DFT results

(010)-oriented ordered Hg0.5Zn0.5S0.25Te0.75 surface in Cm, #8, 8.7 Å thin film; SevenNet-l3i5 (machine-learned potential); E_surf 0.10 J/m²
nickel(II) pyrovanadate (Ni2V2O7) in C2/m, #12, Cl at the O position (Cl_O) (2-fold site), 1 out of 21; mBEEF; net spin magnetic moment per cell 13 Bohr magnetons; maximum local spin moment 1.674 Bohr magnetons
ordered In0.875Al0.125P0.5As0.5 in Cm, #8, Se at the P position (Se_P) (site 2 of 4), 1 out of 12; DFT-HSE06 (remark: doubtful: it includes the strain energy of another functional's geometry); energy of substitution 0.41 eV
La5Cu4P4O4Cl2 in I4/mmm; DFT-HSE06; density of states N(E) averaged over approximately EF ± 0.4 eV 0.141 states/eV per atom
(110)-oriented Al5TaTi4 surface in P2/m, #10, 5.2 Å thin film; v2-sregTM; density of states N(E) averaged over approximately EF ± 0.2 eV 1.299 states/eV per atom
(100)-oriented AlCo2Zr2 surface in P4/mbm, #127, 10.3 Å thin film; SOGGA (remark: doubtful: it includes the strain energy of another functional's geometry); E_surf 2.33 J/m²
(11-20)-oriented CuGePSe surface in R3m, #160, 9.6 Å thin film; DFT-HSE06; E_vac − E_CBM 4.69 eV
PtTiBa in P4/nmm, #129, Au at the Pt position (Au_Pt), 1 out of 8; DFT-PBEsol; energy of substitution 0.95 eV
KCuS in Pnma; HSE12s; computed widest gap in the density of states around EF 3.260 eV; computed energy separation between the highest filled and lowest empty states 3.260 eV
(100)-oriented CdAg2SiS4 surface in I-42m, #121, 8.3 Å thin film; HSE12; computed minimum vertical band gap 1.593 eV; vs experimental value: bulk CdAg2SiS4 (Pmn21): band gap = 2.56 eV (powder, diffuse reflectance)
Na4UO5 in I4/m, (001) surface, 9.2 Å film; r²SCAN+D3(BJ) (remark: doubtful: it includes the strain energy of another functional's geometry); E_surf 0.79 J/m²
Bi2SO6 in C2/c, (001) surface, 11.7 Å film; DFT-r2SCAN; E_vac − E_CBM 2.29 eV
(100)-oriented PbCs2Cl2At2 surface in I4/mmm, #139, 11.3 Å thin film; DFT-PBEsol; E_surf 0.13 J/m²
(10-10)-oriented Ag3Y3Si2Ge surface in P-62m, #189, 18.1 Å thin film; DFT-HSE06 (remark: doubtful: it includes the strain energy of another functional's geometry); E_surf 1.54 J/m²
(11-20)-oriented CuCoLa2O6 surface in R-3, #148, 8.2 Å thin film; r²SCAN+rVV10 (remark: doubtful); E_vac − E_CBM 5.25 eV
Hf2MnIn in P4/mmm; DFT (LDA); density of states N(E) averaged over approximately EF ± 0.2 eV 0.400 states/eV per atom; mean Fermi speed 2.773 10⁵ m/s
LaLiC2O6 in C2/c, #15, Cl at the O position (Cl_O) (site 3 of 3), 1 out of 24; DFT-PBEsol; net spin magnetic moment per cell 1 Bohr magnetons; maximum local spin moment 0.222 Bohr magnetons
(100)-oriented CoFe3Mn surface in Imm2, #44, 3.6 Å thin film; PET-OMat-S (machine-learned potential); E_surf 2.55 J/m²
In3Sr9O2 in P-3m1, #164, neutral In vacancy (V_In) (site 1 of 2), 28-atom supercell; r²SCAN+SOC; density of states N(E) averaged over approximately EF ± 0.4 eV 0.672 states/eV per atom
Zr4N in Pm-3m, #221, neutral Zr vacancy (V_Zr) (12-fold site), N-rich case, periodic cell with 40 atoms; r²SCAN+SOC (remark: doubtful); formation energy 1.30 eV
(101)-oriented Zn2Y2Ca surface in P4/mbm, #127, 11.8 Å thin film; DFT-HSE06; computed energy gap 0.00 eV
(0001)-oriented Sn3Co2 surface in P6_3/mmc, #194, 12.6 Å thin film; DFT-r2SCAN; E_vac − EF 4.30 eV
VCu2Se3S in Cm, #8; vdW-DF; density of states N(E) averaged over approximately EF ± 0.4 eV 0.585 states/eV per atom
RhIrMn3Se8 in Cm, #8; DFT-HSE06 (remark: not the ground state); E_form -0.57 eV atom⁻¹